crystal  space group  system  experiment  functional  remark  result
RuNbCN  P$\bar{6}$m2, no. 187  -  -  PBEsol  -  density of states within about 0.2 eV of the Fermi level 0.745 states/eV per atom; mean Fermi velocity 3.849 10⁵ m/s
ZnO  F-43m  -  band gap 3.27 eV (zinc blende)  HSE06@PBE  -  calculated smallest direct gap 2.334 eV
NiFe  P-6m2  -  Fe0.5Ni0.5 (alloy, Fm-3m): saturation moment per atom 1.65 μB (magnetisation)  revPBE  -  net magnetic moment 1.58 μB/atom
Na$_{2}$CuSi$_{2}$O$_{6}$  P2$_{1}$/c, no. 14  -  -  PBE  doubtful  hole mass (harmonic mean over directions) 9.335 m_e
In$_{2}$Ga$_{2}$Se$_{3}$Te  -  2D slab, biaxially strained in plane by +3%  -  PBEsol  -  energy relative to the unstrained cell 11.14 meV/atom
V$_{2}$TaTiC$_{4}$  C2/m, no. 12  -  -  PBE  -  density of states within about 0.2 eV of the Fermi level 0.437 states/eV per atom
SbB$_{7}$N$_{8}$  P$\bar{6}$m2, no. 187  -  -  PBE+D3(BJ)  -  volume 10.7 Å³/atom
Hg$_{2}$SO$_{4}$  P2/c, no. 13  -2% (001) biaxial strain  unstrained Hg2SO4 (P2/c): volume 16.59 Å³/atom (295 K, diffraction)  r2SCAN+D3(BJ)  -  volume 16.4 Å³/atom